First-principles data

SrNi2Ga2O7 [C2/c]; PBE+U; volume: 14.5 A^3/atom
CuAu-I AlAs2Ga, +1% uniaxial strain along [100], other dimensions held; DFT-LDA; average nearest-neighbour interatomic distance: 2.435 Å; smallest first-neighbour distance of arsenic: 2.435 Å; largest As–ligand distance in the first coordination shell: 2.442 Å
β′-AgZn [Pm-3m], -1% biaxial strain in the (001) plane; DFT (PBEsol); density of states within about 0.2 eV of the Fermi energy: 0.243 states/eV per atom; average vF: 14.13 10⁵ m/s
CGeSiSn [Pmm2]; rSCAN; density of states within about 0.2 eV of the Fermi energy: 0.247 states/eV per atom; average vF: 8.789 10⁵ m/s
C3GeSi2 [I-4m2], on the lattice of PbSi2C3; DFT (PBEsol); average nearest-neighbour interatomic distance: 1.999 Å; average nearest-neighbor distance at the 4-coordinate Ge site: 2.059 Å
GeMnO3 [R3c], -2.4% biaxial strain in the (0001) plane; DFT (PBE); (0001) out-of-plane strain: 2.163 %
AgCu2Pt [P2/m], -1% biaxial strain in the (001) plane; DFT (PBEsol); volume: 13.7 A^3/atom
FeHO2 [P-1]; r²SCANh; magnetization M: 0.00 μB per atom
Mn2FeCo [Pmm2], +1% uniaxial strain along [001]; DFT (PBEsol) (remark: doubtful); volume: 10.1 A^3/atom
Cd3Hg2S3Se2 [R3m]; AM05; calculated Eg: 0.00 eV
NaLiMn2S4 [Pmm2]; DFT (PBE) (remark: not the ground state); largest Na–ligand distance in the first coordination shell: 2.864 Å
SeTe3W2 [P-6m2], P3m1 order with 15% unlike pairs; HSEsol (remark: doubtful: it includes the strain energy of another functional's geometry); energy measured from that of the P3m1 ordering with an unlike-pair fraction of 20%: 2.290 meV per atom
orthorhombic Ba2O4Si [Pnma]; DFT (PBEsol); volume: 15.8 A^3/atom; vs lab value: volume 15.84 Å³/atom (diffraction)
Ag2F12HfMo [Cmmm], +1% uniaxial strain along [010]; rev-vdW-DF2; unit-cell parameter a: 7.249 Å; b-axis length: 7.343 Å; length of lattice vector c: 9.499 Å; crystallographic density Dx: 4.717 g/cm3; average nearest-neighbour interatomic distance: 1.971 Å; smallest first-neighbour distance of silver: 2.258 Å
AgAsPb [P4_2/mmc], at 1.5 GPa; AM05; density of states within about 0.2 eV of the Fermi energy: 0.261 states/eV per atom
Pb2HfSnO6 [I4mm]; MACE-MPA-0 (machine-learned potential); lowest Γ-point phonon frequency excluding acoustic modes (imaginary reported as negative): -78.37 cm⁻¹